Computed values

[GGA-PBEsol] In2SbTe (110) surface in P4/mmm, #123, 6.1 Å thick layer: density of states within about 0.2 eV of the Fermi energy = 0.359 states/eV per atom
[mBEEF] Ru2RhAl3 (10-10) surface in P-3m1, #164, 18.2 Å thick layer: density of states within about 0.2 eV of the Fermi energy = 0.474 states/eV per atom
[r²SCAN] auricupride (AuCu3), Pt incorporated on the Cu sublattice, 1-in-24 replacement: a = 3.749 Å, average nearest-neighbor distance at the 12-coordinate dopant site = 2.687 Å, change in average atomic volume = 0.973 %
[TM] Zr3Ta2C5 (100) surface in C2/m, #12, 18.7 Å thick layer: density of states within about 0.2 eV of the Fermi energy = 0.382 states/eV per atom
[HSE] In2GaP2As in Cm, neutral In vacancy (site 4 of 4), 36-atom cell: theoretical width of the largest electronic gap close to EF = 0.477 eV, theoretical energy gap between occupied and unoccupied states = 0.000 eV, maximum site-projected spin moment = 0.459 μ_B
[PBEsol+SOC] PbSe2 in I4/mcm, #140, Zr incorporated on the Pb sublattice, 1-in-8 replacement (remark: doubtful: it includes the strain energy of another functional's geometry): substitution energy E_sub = -1.98 eV
[r²SCAN] La2MoO6 in P21/c, #14, neutral La monovacancy, 36 atoms per supercell (remark: doubtful): theoretical width of the largest electronic gap close to EF = 1.374 eV [measured: undoped La2MoO6 (I-42m): band gap = 3.65 eV (powder, absorption edge from reflection spectrum)]
[r²SCAN] MnPd6In in P4/mmm, #123: a = 3.949 Å, unit-cell edge length c = 7.895 Å
[GGA-PBEsol] MgZn3O4, (100) film, about 11 Å thick, with Cu for the outermost Zn: density of states within about 0.2 eV of the Fermi energy = 0.350 states/eV per atom, degree of spin polarisation around EF = -1.81 %, maximum site-projected spin moment = 0.079 μ_B
[r²SCAN] Mg3TaPd4 in P4/mmm, Nb substituting for Ta, 1 in 4: a = 2.954 Å, unit-cell edge length c = 14.43 Å, average nearest-neighbor distance at the 12-coordinate dopant site = 2.864 Å, change in average atomic volume = -0.010 %
[r²SCAN+D3(BJ)] VTe2H in R3m, #160, sheet, 2-layer: energy of cleavage = 0.47 J m-2
[GGA-PBEsol] Sc4PdZnGa2 (11-20) surface in R-3m, #166, 4.7 Å thick layer: density of states within about 0.2 eV of the Fermi energy = 0.965 states/eV per atom
[TM] La6Rh2CoAu in R3, #146, Pt incorporated on the Rh sublattice (next to 1 Au and 6 La), 1-in-8 replacement: density of states within about 0.4 eV of the Fermi energy = 0.898 states/eV per atom
[GGA-PBEsol] TaIrCoAl in R3m, #160, Zn incorporated on the Al sublattice, 1-in-8 replacement (remark: doubtful: the moment doesn't fit the electron count, so bands are partly filled on this k-mesh): net μ_spin per cell = 0.700 μ_B, maximum site-projected spin moment = 1.280 μ_B
[AM05] K2NiCl4 (001) surface in I4/mmm, #139, 15.0 Å thick layer: density of states within about 0.2 eV of the Fermi energy = 0.298 states/eV per atom, degree of spin polarisation around EF = 16.18 %, maximum site-projected spin moment = 0.230 μ_B
[SCAN] PbTe2 (001) surface in Pnnm, #58, 11.8 Å thick layer: electron affinity = 4.28 eV